crystal & space group & case & method & remark & result & expt. \\
\hline
Ba2AsVO6 & Amm2 & - & PBEsol & - & density of states at the Fermi level 0.284 states/eV per atom; degree of spin polarisation around E$_F$ 84.29 % & - \\
RuZrPb$_2$O$_6$ & P4/mmm & - & PBEsol & - & density of states at the Fermi level 0.344 states/eV per atom; degree of spin polarisation around E$_F$ -34.73 %; highest spin moment of any atom 1.314 μB & - \\
WPI & P-6m2 & - & LDA & - & density of states at the Fermi level 0.491 states/eV per atom & - \\
ordered PtGe$_{0.5}$Si$_{0.5}$ & Pmn2$_1$ & +2% biaxial strain parallel to (010), zero out-of-plane strain & PW91 & - & density of states at the Fermi level 0.246 states/eV per atom & - \\
TiWAl6 & P4/mmm & - & PBEsol & - & density of states at the Fermi level 0.374 states/eV per atom & - \\
ordered HgTe$_{0.5}$S$_{0.5}$ & R-3m & with the lattice vectors of Pb$_2$TeS & revPBE & - & density of states at the Fermi level 0.760 states/eV per atom & - \\
Si2CGe & P-4m2 & - & MS2 & - & density of states at the Fermi level 0.102 states/eV per atom & - \\
PtAg2Ir3 & P4mm & - & LDA & - & density of states at the Fermi level 0.743 states/eV per atom & - \\
PbGe$_9$ & C2 & - & r2SCAN & - & density of states at the Fermi level 0.323 states/eV per atom & - \\
TiWCN & P-3m1 & +1.5% biaxial strain parallel to (0001), zero out-of-plane strain & WC & - & density of states at the Fermi level 0.690 states/eV per atom & - \\
MAX-phase Ti$_2$CGe & - & uniaxial [0001] strain of -1.5% & PBEsol & doubtful & density of states at the Fermi level 0.388 states/eV per atom & - \\
SbAuS$_3$ & R3c & pressure: 0.5 GPa & PBEsol & - & density of states at the Fermi level 0.456 states/eV per atom & - \\
MoIn & Pm-3m & - & revPBE & - & density of states at the Fermi level 1.055 states/eV per atom; mean Fermi speed 4.528 10⁵ m/s & - \\
InAgPdFe & F-43m & pressure: 8 GPa & LAK & - & density of states at the Fermi level 0.430 states/eV per atom; mean Fermi speed 5.781 10⁵ m/s; degree of spin polarisation around E$_F$ -40.29 %; highest spin moment of any atom 3.267 μB & - \\
NbMoSe4 & P-6m2 & at 6 GPa & LDA & - & density of states at the Fermi level 0.449 states/eV per atom & - \\
NbMoSe3S & P3m1 & +3% biaxial strain in the (0001) plane & PBE+D3(BJ) & - & density of states at the Fermi level 0.529 states/eV per atom; elastic strain energy 23.27 meV per atom; mean in-plane normal stress in the tension-positive convention 5.942 GPa & - \\
Ni & Cmcm & - & rSCAN & - & density of states at the Fermi level 1.428 states/eV per atom; mean Fermi speed 2.640 10⁵ m/s; degree of spin polarisation around E$_F$ -78.49 %; highest spin moment of any atom 0.726 μB & Ni (Fm-3m): ordered moment 0.6 μB (for Ni, reduced to saturation at 0 K) \\
TiSnS2Se2 & - & sheet, +1.5% biaxial strain in its plane & PBE & - & density of states at the Fermi level 0.216 states/eV per atom; elastic strain energy 3.492 meV per atom; average in-plane stress σ$_{2D}$ (+ tensile, − compressive) 0.975 N/m & - \\
Co$_2$Ta & Fd-3m & - & PBE & - & density of states at the Fermi level 1.445 states/eV per atom; degree of spin polarisation around E$_F$ -17.61 %; highest spin moment of any atom 0.236 μB & - \\
Ni6PSn2 & P-62m & on the lattice of Ni6BSn2 & PBE & - & density of states at the Fermi level 0.230 states/eV per atom & - \\
NiPtSi & P6$_3$/mmc & pressure: 7.5 GPa & WC & - & density of states at the Fermi level 0.507 states/eV per atom & - \\
ZrN & F-43m & - & PBEsol & - & density of states at the Fermi level 0.353 states/eV per atom; mean Fermi speed 6.625 10⁵ m/s; relative energy (rocksalt phase = 0) 413.0 meV per atom & - \\
W2AlN & P63/mmc & on the lattice of Ti2AlN & PBEsol+SOC & - & density of states at the Fermi level 0.805 states/eV per atom & - \\
Hf3Co3Ge2Si & P-6 & - & revPBE & - & density of states at the Fermi level 0.716 states/eV per atom & - \\
Sb & Pm-3m & - & PBE & - & density of states at the Fermi level 0.499 states/eV per atom; mean Fermi speed 15.82 10⁵ m/s; Hill-averaged shear modulus G$_H$ 23.75 GPa; E$_{Hill}$ 62.21 GPa; single-crystal elastic constant C11 138.5 GPa; single-crystal elastic constant C12 12.45 GPa & Sb (R-3m): shear modulus 20.6 GPa; Sb (rhombohedral, R-3m): Young's modulus 78 GPa \\
gamma-TiCu & P4/nmm & +1% biaxial strain in the (100) plane & WC & - & density of states at the Fermi level 0.625 states/eV per atom; mean Fermi speed 3.928 10⁵ m/s & - \\
AgIn$_2$N & No. 123 & - & PBE+D3(BJ) & - & density of states at the Fermi level 0.384 states/eV per atom & - \\
NbTiGe$_2$ & Amm2 & +1.5% biaxial strain parallel to (100), zero out-of-plane strain & r²SCAN+SOC & - & density of states at the Fermi level 0.438 states/eV per atom; mean Fermi speed 5.897 10⁵ m/s & - \\
Sn$_2$Cu$_3$Fe$_3$ & P-6m2 & - & PW91 & - & density of states at the Fermi level 0.439 states/eV per atom; degree of spin polarisation around E$_F$ -11.14 %; highest spin moment of any atom 2.339 μB & - \\
FeHfSe & F-43m & uniaxial [111] strain of -1.2% & LDA & - & density of states at the Fermi level 0.101 states/eV per atom & - \\
WNb & I4$_1$/amd & (110)-plane biaxial strain: -3% & TPSS & - & density of states at the Fermi level 0.625 states/eV per atom & - \\
VTiSi$_2$ & Cmmm & pressure: 12 GPa & RPBE & - & density of states at the Fermi level 0.643 states/eV per atom; mean Fermi speed 3.301 10⁵ m/s & - \\